Calculated properties

PBE gives B7O9F3 (space group C2) an average volume per atom of 28.1 Å³ per atom.
r²SCAN gives ThRh6SbAs3 (space group P-6m2) a net magnetization of 0.00 μB/atom.
r²SCAN predicts that MgZrF6 (space group P42/m) has a formation energy per atom of -3.94 eV/atom.
r²SCAN gives VCuSe2 (space group I-42d) an average volume per atom of 21.9 Å³ per atom.
r²SCAN+U predicts that FeSr2O3Cl (space group P4/nmm) has a density ρ of 4.70 g/cm3 and an energy relative to competing phases of -28 meV/atom.
r²SCAN gives OsWSi (space group Cmcm) an average volume per atom of 14.0 Å³ per atom.
PBE predicts that Gd2Ir3Ga (space group R-3m) has a density ρ of 14.48 g/cm3, an energy relative to competing phases of 10 meV/atom, a cohesive energy per atom of 6.13 eV/atom and a DOS at the Fermi level of 0.53 per eV per atom.
r²SCAN predicts that Fe2NaO3 (space group P-1) has a formation energy per atom of -1.60 eV/atom.
the learned potential PET-MAD, at its own relaxed structure and not DFT's predicts that TaThYO6 (space group Cc) has an equilibrium volume predicted by a machine-learned interatomic potential of 13.23 Å³ per atom, a ΔE_f (MLIP-only relaxation) of -3.756 eV/atom and an energy above hull after MLIP-only relaxation of 20 meV/atom.
r²SCAN+rVV10 predicts that RhPdTe2 (space group P-3m1) has a calculated electronic band gap of 0.00 eV.
r²SCAN predicts that MoBr3 (space group R-3) has a largest local moment of 2.15 μ_B, a μ_0M of 0.00 T and a lowest energy among non-FM spin configurations, referenced to FM of -25.3 meV per magnetic atom.
r²SCAN predicts that Rh2MgH5 (space group I4mm) has a density ρ of 5.89 g/cm3, a cohesive energy per atom of 3.15 eV/atom and a DOS at the Fermi level of 0.13 per eV per atom.
r²SCAN+U gives MnNiRb2Cl6 (space group P4/mmm) a calculated electronic band gap of 2.71 eV.
PBE gives Ga3Ni5Nd4 (space group Pm) (remark: 4f moments left out) a net magnetization of 0.00 μB/atom.
r²SCAN+rVV10 gives CuI2Cl4 (space group Iba2) a calculated direct gap E_g^dir of 0.23 eV.
r²SCAN gives Mg3N2 (space group P-4m2) a density ρ of 2.55 g/cm3 and a cohesive energy per atom of 3.55 eV/atom. In the lab, Mg3N2 (Ia-3) shows a cohesive energy of 439.58 kcal/mol, or 3.8124 eV per atom (0 K). In the lab, Mg3N2 (body-centred cubic, Ia-3) shows a density of 2.71 g/cm³.
r²SCAN predicts that IrLa2As2 (space group P63/mmc) has an average volume per atom of 25.2 Å³ per atom.
r²SCAN+rVV10 predicts that Tl3NbPo4 (space group I-43m) has an average volume per atom of 36.9 Å³ per atom.
r²SCAN predicts that Cu4NaTe3 (space group P-6m2) has a formation energy per atom of -0.27 eV/atom.
r²SCAN+U gives CoNi2O4 (space group Pmma) a calculated electronic band gap of 0.38 eV.
PBE gives Sn5Pb4Cs4 (space group I4mm) a density ρ of 5.16 g/cm3 and a cohesive energy per atom of 2.58 eV/atom.
r²SCAN gives SnHg6Gd (space group Fm-3m) a formation energy per atom of -0.12 eV/atom.
PBE predicts that Zr3N4 (space group C2/m) has an average volume per atom of 13.7 Å³ per atom. Experiment gives Zr3N4 (I-43d) a volume of 10.94 Å³/atom (diffraction).
r²SCAN predicts that Bi2LaLiCs2 (space group Ibam) has a density ρ of 5.12 g/cm3, an energy relative to competing phases of 37 meV/atom and a cohesive energy per atom of 2.68 eV/atom.